{"compound": "CdCl2-type CoCl2", "system": "[11-20] axis strained uniaxially by +1.6%", "method": "vdW-DF-cx", "lowest optical phonon at the zone centre (negative if imaginary) [cm⁻¹]": 160.6}
{"compound": "Na2HgGeO4", "space_group": "Pmm2", "method": "MACE-MPA-0 (machine-learned potential)", "lowest optical phonon at the zone centre (negative if imaginary) [cm⁻¹]": -320.2}
{"compound": "KCdSb", "space_group": "P4/nmm", "system": "+3% biaxial strain in the (001) plane, other dimensions held", "method": "WC", "lowest optical phonon at the zone centre (negative if imaginary) [cm⁻¹]": 38.35}
{"compound": "NiB", "space_group": "Cmcm", "system": "uniaxial ε_[001] = +1.5%, ε_⊥ = 0", "method": "PET-MAD-S 1.6 (machine-learned potential)", "lowest optical phonon at the zone centre (negative if imaginary) [cm⁻¹]": 180.3}
{"compound": "willemite-II Si3N4", "system": "biaxially strained by -4.5% in the (110) plane", "lab value": "unstrained Si3N4 (P63/m): electronic permittivity = 4; unstrained Si3N4 (amorphous): refractive index = 2.05 (infrared)", "method": "GGA-PBEsol", "lowest optical phonon at the zone centre (negative if imaginary) [cm⁻¹]": 256.1, "mean electronic relative permittivity": 4.705, "long-wavelength refractive index (mean over directions)": 2.169}
{"compound": "InGa2AsSb2", "space_group": "Cm", "method": "MACE-MPA-0+D3(BJ) (machine-learned potential)", "lowest optical phonon at the zone centre (negative if imaginary) [cm⁻¹]": 36.31}
{"compound": "Ge2PBr", "system": "isolated sheet", "method": "DFT-LDA", "lowest optical phonon at the zone centre (negative if imaginary) [cm⁻¹]": 39.46}
{"compound": "ScNbO4", "space_group": "Cmmm", "method": "GGA-PBEsol", "lowest optical phonon at the zone centre (negative if imaginary) [cm⁻¹]": -113.0}
{"compound": "MgIr2O4", "space_group": "Fd-3m", "system": "+3% biaxial strain in the (001) plane", "method": "GGA-PBE", "lowest optical phonon at the zone centre (negative if imaginary) [cm⁻¹]": 125.0}
{"compound": "SiO2", "space_group": "Fd-3m", "system": "-1% biaxial strain in the (111) plane", "method": "GGA-PBEsol", "lowest optical phonon at the zone centre (negative if imaginary) [cm⁻¹]": -122.3}
{"compound": "wurtzite ZnO", "space_group": "P63mc", "system": "+1.8% shear strain between [0001] and [11-20]", "method": "GGA-PBE", "lowest optical phonon at the zone centre (negative if imaginary) [cm⁻¹]": 91.72}
{"compound": "cubic perovskite CsCaCl3", "method": "r²SCAN+rVV10", "lowest optical phonon at the zone centre (negative if imaginary) [cm⁻¹]": 54.73}